First-principles data

We ran r2SCAN meta-GGA on cubic CaSiF6 [Fm-3m] (remark: doubtful) and found that its hole mass (harmonic mean over directions) is 4.827 m_e. When Ti2CoP [Amm2] is calculated with DFT (PBEsol), the volume is 13 Å³ per atom. We ran r2SCAN meta-GGA on Ba2ZrTaO6 [Fm-3m] and found that its calculated band gap is 0.0 eV. When rhombohedral Bi2SnSe2Te2 [R3m] (under biaxial strain of -1.6% in the (0001) plane) is calculated with r²SCAN+rVV10, the volume is 31 Å³ per atom. When orthorhombic Sn3Co6V2Ti [Immm] (P = 8 GPa) is calculated with DFT (PBEsol), the density of states within about 0.4 eV of the Fermi level is 0.966 states/eV per atom, the spin polarisation near the Fermi level is 7.94 % and the largest spin moment on one atom is 1.004 μB. When rhombohedral P2Te2S [R-3m] is calculated with vdW-DF-C09, the energy of formation is -0.1 eV per atom. We ran r²SCAN+D3(BJ)-ATM on In4Bi3SbS12 [Pm] and found that its energy of formation is -0.7 eV per atom. We ran DFT-LDA on half-Heusler LiInGe [F-43m] and found that its volume is 20 Å³ per atom. When trigonal Y2Cu2GeSn [P3m1] is calculated with r2SCAN meta-GGA (remark: doubtful), the Drude plasma energy (mean over directions) is 1.863 eV, the Drude plasma energy (along c) is 1.105 eV and the resistivity times mean free path, ρλ (along c) is 168.0 10⁻¹⁶ Ω m². When orthorhombic TiSSe [Pnma] is calculated with HSE06 hybrid DFT, the calculated smallest direct gap is 0.863 eV. When 9R-RuBaO3 [R-3m] ([1-100]–[11-20] shear strain: +1.8%) is calculated with r2SCAN meta-GGA (remark: without LO-TO splitting), the top optical phonon is 645 cm⁻¹. In experiments on unstrained RuBaO3 (9-layer polytype, R-3m), the highest zone-centre phonon is 625 cm⁻¹ (single crystal, 300 K, Raman scattering). When orthorhombic In3P2As [Pmn21] is calculated with r2SCAN meta-GGA, the hole mass (harmonic mean over directions) is 0.128 m_e, the shear modulus (Hill average) is 32.78 GPa, the Young's modulus (Hill average) is 84.13 GPa, the Poisson's ratio (Hill average) is 0.283 and the Vickers hardness (empirical estimate) is 4.949 GPa. When body-centered cubic Rh is calculated with DFT (PBEsol), the net moment is 0.4 μB per atom. We ran HSEsol on trigonal GaPSiS [P3m1] and found that its calculated band gap is 1.6 eV. We ran DFT (PBEsol) on cubic Sr3PBr3 [Pm-3m] and found that its mean electron mass is 0.38 electron masses. When orthorhombic NaKC2 [Pmmn] is calculated with DFT-LDA, the volume is 18 Å³ per atom. We ran HSE06 hybrid DFT on monoclinic Sr2LiNa3O4 [Cm] (under biaxial strain of +2% in the (100) plane) and found that its calculated smallest direct gap is 4.355 eV. We ran HSE06 hybrid DFT on rhombohedral Al3NiW2 [R-3m] (uniaxial strain ∥ [0001]: -4.5%) and found that its density of states within about 0.2 eV of the Fermi level is 0.273 states/eV per atom, its energy relative to the unstrained cell is 41.51 meV/atom and its uniaxial stress, positive in tension is -22.37 GPa. We ran DFT (PBEsol) on monoclinic Co2CrVTa2 [C2/m] and found that its elastic Debye temperature is 414.1 K. We ran AM05 on KBeSb [P-6m2] (remark: without LO-TO splitting) and found that its top optical phonon is 504 cm⁻¹. We ran DFT (PBEsol) on orthorhombic NbScO4 [Cmc21] (under biaxial strain of +0.8% in the (001) plane) and found that its lowest optical phonon at the zone centre (negative if imaginary) is -36.95 cm⁻¹. We ran r2SCAN meta-GGA on orthorhombic Al4PdRu3 [Pmmm] and found that its density is 8.014 g/cm³, its mean distance to the nearest neighbour is 2.553 Å, its lattice constant a is 3.032 Å, its lattice constant b is 4.196 Å, its lattice constant c is 8.428 Å and its mean distance from the Pd site to its 14 nearest neighbours is 2.772 Å. We ran r2SCAN meta-GGA on monoclinic Ga2In3P2As3 [C2] and found that its lowest optical phonon at the zone centre (negative if imaginary) is 73.63 cm⁻¹. When tetragonal Pb2CGe [P-4m2] is calculated with r2SCAN meta-GGA, the energy of formation is 0.9 eV per atom.